First-principles data

PBEsol gives the (100) surface of rutile-type ZrO2 (space group P42/mnm) (9.7 Å film) a mean NN distance of 1.999 Å, a vertical distance between the film's topmost and bottommost nuclei of 9.209 Å and a minimum nearest-neighbour distance of 1.976 Å. r2SCAN gives CoAl(001) (space group C2/m) (11.6 Å film) (remark: doubtful: it includes the strain energy of another functional's geometry) a surface energy per unit area of 2.0 J m⁻². RPBE+D3 predicts that Ga2PSb (space group R-3m) (remark: doubtful: it includes the strain energy of another functional's geometry) has an E_form of 0.0 eV/atom. MACE-MPA-0 (machine-learned potential) gives monoclinic TiO(010) (8.2 Å film) a surface energy per unit area of 1.0 J m⁻². LDA gives a neutral Ge vacancy defect in GeSi2C2Sn (space group Cm) (36-atom cell, from the pure elements) a formation energy E_f of 1.2 eV. PBE predicts that NbVP2 (space group Imm2) (remark: doubtful) has an electronic DOS in a window of about ±0.2 eV centered on the Fermi energy of 0.238 states/eV per atom. MACE-MPA-0+D3(BJ) (machine-learned potential) predicts that Bi on the Se site in 1T-HfSe2 (1 in 18) has an energy of substitution of 2.3 eV. PBEsol gives a neutral Sn vacancy defect in SnGe4 (space group Cm) (30-atom cell) an average displacement of first-nearest-neighbor atoms away from the defect site of -0.514 Å and a largest displacement of a host atom of 0.603 Å. WC predicts that SrFe2As2(101) (space group I4/mmm) (7.5 Å film) (remark: doubtful) has an electronic DOS in a window of about ±0.2 eV centered on the Fermi energy of 0.867 states/eV per atom. PET-MAD-S 1.6+D3(BJ) (machine-learned potential) predicts that TiMo3S6Se2 (space group Cm) has an E_form of -1.1 eV/atom. PBEsol predicts that a neutral Se vacancy defect in a sheet of NbSe2 (36-atom cell, Nb-rich) (remark: doubtful) has a formation energy E_f of 0.2 eV. PBEsol predicts that Ga2Al4As3Sb3 (space group Pm) has a mean bond length at the As site for 4-fold coordination of 2.500 Å. PBE+D3(BJ) predicts that a freestanding sheet of CrNbS4 (space group Cm) (2 layers) has a mean NN distance of 2.338 Å, a vertical height h between the lowest and highest atoms of 8.995 Å and an avg. interlayer spacing of 5.842 Å. PBE predicts that NiAs-type ZrTe (space group P63/mmc) has a mean atomic volume of 24 Å^3/atom. In the lab, it shows a volume of 22.75 Å³/atom (diffraction). PBEsol predicts that a neutral Ga vacancy defect in GaBNSb (space group P3m1) (36-atom cell) has an average displacement of first-nearest-neighbor atoms away from the defect site of 0.412 Å and a largest displacement of a host atom of 0.415 Å. PBE gives KNaSe(001) (space group Pnma) (8.8 Å film) a surface energy per unit area of 0.3 J m⁻². MACE-MPA-0 (machine-learned potential) predicts that SnSi9 (space group Cm) has a mean atomic volume of 22 Å^3/atom. revPBE+D3(BJ) gives the (11-20) surface of rhombohedral LaGaO3 (space group R-3c) (5.5 Å film) (remark: doubtful: it includes the strain energy of another functional's geometry) a surface energy per unit area of 1.5 J m⁻². PBEsol+D3 gives CuAu-ordered InGaP2 a mean atomic volume of 22 Å^3/atom. PBE gives PtNiGeSi(100) (space group Pmn21) (7.1 Å film) a mean NN distance of 2.347 Å, a vertical distance between the film's topmost and bottommost nuclei of 5.696 Å and a minimum nearest-neighbour distance of 2.239 Å. r2SCAN+D3(BJ) gives O on the Br site in Cd2Cl3Br (space group P3m1) (1 in 4) (remark: doubtful: it includes the strain energy of another functional's geometry) an energy of substitution of 1.8 eV. r2SCAN predicts that Mn on the Fe site in tetragonal Fe2B (space group I4/mcm) (1 in 16) has an electronic DOS in a window of about ±0.4 eV centered on the Fermi energy of 0.480 states/eV per atom, a spin polarisation near the Fermi level of -40.35 %, a total spin magnetic moment of the cell of 37.38 μB and a highest spin magnetic moment among all atomic sites of 2.780 μB. LDA predicts that ScGeBiTe4 (space group R3m) has an effective mass of electrons of 0.43 m_e. rSCAN predicts that wurtzite GaP(11-20) (space group P63mc) (5.7 Å film) (remark: doubtful: it includes the strain energy of another functional's geometry) has a surface energy per unit area of 0.9 J m⁻². Measurements on GaP (zinc-blende, F-43m) find a surface energy of 1.9 J/m² ((110) face). MACE-MPA-0 (machine-learned potential) gives Na4Mg4SbP3 (space group Cm) an E_form of -0.4 eV/atom. LDA gives α-MgH2 (space group P42/mnm) a calculated bandgap of 3.3 eV. PBE gives a neutral Al vacancy in zinc-blende AlP (space group F-43m) (32-atom cell) (remark: doubtful: the moment doesn't fit the electron count, so bands are partly filled on this k-mesh) a total spin magnetic moment of the cell of 1.891 μB and a highest spin magnetic moment among all atomic sites of 0.102 μB. PBEsol predicts that a (10-10)-oriented slab of ZrS (about 12 Å thick, with N for the outermost S) has a calculated bandgap of 0.0 eV. PET-MAD-S 1.6 (machine-learned potential) predicts that Ba2MgInSi2 (space group Pmm2) has a mean atomic volume of 31 Å^3/atom. WC gives Cu4TiS4 (space group I-42m) (remark: doubtful: it includes the strain energy of another functional's geometry) an E_form of -0.6 eV/atom. PBEsol predicts that CoNiGe2(010) (space group Pmn21) (15.8 Å film) has a WF of 4.7 eV. PET-OMAD-S (machine-learned potential) gives SrAlGeH (space group P3m1) a mean atomic volume of 19 Å^3/atom.